Computed values

## Hf (space group Fm-3m)
PET-OMat-S (machine-learned potential) results
atomic volume: 22.4 Å3/atom
measured: Hf (P63/mmc): volume = 22.38 Å³/atom (diffraction)

## NbNi9Al2 (space group P4/mmm, #123)
PW91 results
remark: doubtful
density of states within about 0.4 eV of the Fermi energy: 0.493 states/eV per atom

## NaNbSeS (space group P-6m2)
PBE+rVV10L results
remark: doubtful
hole conductivity effective mass (directional harmonic mean): 0.674 m_e

## LSO (space group P21/c, #14)
DFT (PBE) results
lattice parameter a: 9.124 angstrom
length of lattice vector b: 6.597 angstrom
lattice parameter c: 6.692 angstrom
ρ_calc: 7.671 g/cm3
mean distance to the closest neighbouring atom: 1.848 angstrom
∠(a, c) of the conventional cell: 100.1 deg
measured: a = 8.987, b = 6.706, c = 6.595 Å (X-ray diffraction, on the paper's own axes); Lu2SiO5 (C2/c): density = 7.4 g/cm³

## MgCdZn2Si2O8 (space group C2), -1% biaxial strain in the (010) plane
DFT (r2SCAN) results
d_max from Cd to its first coordination shell: 2.147 angstrom

## MgBi2O5 (space group Cmcm), at 6 GPa
DFT (PBE) results
atomic volume: 15.6 Å3/atom

## PdNiSn2 (space group Pmc21), +3% uniaxial strain along [010]
DFT (PBEsol) results
d_max from Sn to its first coordination shell: 2.907 angstrom
average strain perpendicular to the loading direction: -0.958 %

## iron orthotitanate (space group I41/amd, #141)
PBE+U results
formation energy from the elements: -2.39 eV/atom
measured: Fe2TiO4 (spinel, Fd-3m): formation enthalpy = -356 kcal/mol, or -2.21 eV/atom (298 K)

## T-phase bismuth ferrite, +3% biaxial strain in the (001) plane
rev-vdW-DF2 results
maximum atom-resolved spin moment: 3.677 Bohr magnetons
strain-induced change in total energy: 13.10 meV per atom
average in-plane stress (σxx + σyy)/2 (tensile > 0): 5.129 GPa
measured: unstrained BiFeO3 (R3c): ordered moment = 3.8 μB (for Fe, approximate)

## Fe2SSe (space group P4/nmm, #129), +1.5% biaxial strain in the (001) plane
rev-vdW-DF2 results
remark: doubtful
atomic volume: 17.2 Å3/atom

## Zr2Ni (space group I4/mcm, #140)
DFT (PBE) results
density of states within about 0.2 eV of the Fermi energy: 1.023 states/eV per atom

## Li2InAl (space group Fm-3m, #225)
PET-MAD-S 1.6 (machine-learned potential) results
Hill shear modulus: 22.86 GPa
isotropic Young's modulus in the Voigt–Reuss–Hill (VRH) scheme: 57.47 GPa
elastic stiffness coefficient c11: 45.70 GPa
elastic stiffness coefficient c12: 36.29 GPa
elastic stiffness coefficient c44: 55.66 GPa
VRH Poisson's ratio: 0.257